- carbon dioxide (P3221), 5 GPa: SevenNet-l3i5+D3(BJ) (machine-learned potential) mean atomic volume 7 Å3/atom; vs lab value: CO2 (Pa-3) at ambient pressure: volume 14.82 Å³/atom (150 K, diffraction)
- Re2MoO9 (P4/mmm): MACE-MPA-0 (machine-learned potential) mean atomic volume 14 Å3/atom
- hexagonal germanium dioxide: rigid-ion Morse (force field) mean atomic volume 17 Å3/atom; vs lab value: volume 13.54 Å³/atom (298 K, diffraction)
- Ru2B3 (P63/mmc), +0.5% biaxial strain in the (0001) plane: PBEsol mean atomic volume 9 Å3/atom; vs lab value: unstrained Ru2B3 (P63/mmc): volume 9.36 Å³/atom (diffraction)
- ZnMnTe2 (R3m): PBEsol (remark: not the ground state) mean atomic volume 29 Å3/atom
- Al2RhLi (Fm-3m), +2% (001) biaxial strain: r2SCAN mean atomic volume 14 Å3/atom; vs lab value: unstrained Al2RhLi (Fm-3m): volume 13.35 Å³/atom (diffraction)
- ZnCdPb6Se8 (P2/m), -3% (001) biaxial strain: PET-OMAD-S (machine-learned potential) mean atomic volume 25 Å3/atom
- Mn6CdGaC2 (P4/mmm): SevenNet-0 (machine-learned potential) mean atomic volume 12 Å3/atom
- TiNi (I4/mmm): PBEsol mean atomic volume 13 Å3/atom; vs lab value: TiNi (P21/m): volume 13.68 Å³/atom (diffraction)
- Hg2Pt (P4/mmm), uniaxially strained by +1.5% along [110]: vdW-DF2 mean atomic volume 25 Å3/atom; vs lab value: unstrained Hg2Pt (P4/mmm): volume 21.33 Å³/atom (diffraction)
- ZnAgLa2Sb4 (P-4m2), -1% (001) biaxial strain: RPBE mean atomic volume 28 Å3/atom
- MoV2KO8 (C2/m): PBE+U mean atomic volume 17 Å3/atom
- quartz (silica) (P3121): CHGNet 0.3.0 (machine-learned potential) mean atomic volume 14 Å3/atom; vs lab value: volume 12.58 Å³/atom (298 K, diffraction)
- WMoSSe3 (P3m1), +1.6% uniaxial strain along [11-20]: MACE-MPA-0+D3(BJ) (machine-learned potential) mean atomic volume 20 Å3/atom
- SnWO5 (Pm): PBE mean atomic volume 14 Å3/atom
- MnFe2 (P-3m1), +0.75% biaxial strain in the (10-10) plane: SevenNet-0 (machine-learned potential) mean atomic volume 11 Å3/atom